Simulation summary

LDA gives the magnesium zinc selenide MgZnSe2 (P3m1, trigonal) (P3m1 atomic arrangement with 38% mixed pairs) a ΔHf of -0.93 eV per atom. MACE-MPA-0 (machine-learned potential) gives the cobalt nickel silicide CoNi3Si4 (R3, rhombohedral) (-0.5% (0001) biaxial strain) an average volume per atom of 11.0 A^3/atom. PBEsol predicts that Ga6P5As (P-4m2) (+1% uniaxial strain along [100], other dimensions held) has a direction-averaged hole mass mh (harmonic mean) of 0.189 m₀, a strain energy of 0.885 meV per atom and a σ (uniaxial, tension positive) of 1.559 GPa. PBE0@PBE predicts that SiGe (Cm, monoclinic) has a theoretical Eg (direct) of 1.987 eV. PET-OMAD-S (machine-learned potential) predicts that the Mg-Bi compound MgBi (P-6m2, hexagonal) (-1% (0001) biaxial strain) (remark: without LO-TO splitting) has a highest-frequency Γ mode without LO–TO splitting of 207 1/cm. HSE06@PBE gives the hafnium tin oxide HfSnO4 (P2/c, monoclinic) (-2.4% (010) biaxial strain) a theoretical Eg (direct) of 5.041 eV. In experiments on Pt (Fm-3m), the volume is 15.08 Å³/atom (diffraction). PW91 gives hcp Pt an average volume per atom of 15.8 A^3/atom. LDA gives SnGe3Si2N8 (Pm, monoclinic) (+1% (001) biaxial strain) an average volume per atom of 12.2 A^3/atom. PET-MAD-S 1.6+D3(BJ) (machine-learned potential) predicts that AuScCl4 (C2/m) has a lowest zone-center optical phonon frequency (negative if imaginary) of -113.1 1/cm. PBEsol predicts that Li2NbBiO6 (R-3) (-3% biaxial strain in the (11-20) plane, other dimensions held) (remark: without LO-TO splitting) has a highest-frequency Γ mode without LO–TO splitting of 799 1/cm. WC predicts that the Mn-Fe-Co compound MnFeCo2 (P4mm, tetragonal) ([100] axis strained uniaxially by +1%) (remark: doubtful) has a DOS near EF (about ±0.2 eV) of 1.363 states/eV per atom, a ⟨vF⟩ of 2.616 10⁵ m/s, a DOS spin polarization near EF of -17.61 %, a highest spin moment of any atom of 1.886 μB, a strain energy of 0.839 meV per atom and a σ (uniaxial, tension positive) of 3.165 GPa. r2SCAN+D3(BJ) gives HgCdSSe (P3m1, trigonal) an average volume per atom of 27.1 A^3/atom.